DFT results

Calculations on Tl2Te3 (Cc) with PBE0 yield a mean atomic volume of 37.2 Å³/atom. In experiments on Tl2Te3 (Cc), the volume is 32.91 Å³/atom (diffraction). Calculations on monoclinic CrSrO4 with PBE0 yield a mean atomic volume of 14.5 Å³/atom. Measurements on it find a volume of 14.26 Å³/atom (diffraction). With revPBE+D3, we obtain for β-CdP2 (P43212, No. 96) a mean atomic volume of 22.5 Å³/atom. In experiments on it, the volume is 23.04 Å³/atom (diffraction). Calculations on antifluorite Be2C with revPBE yield a mean atomic volume of 6.9 Å³/atom. When it is measured, the volume is 6.77 Å³/atom (diffraction).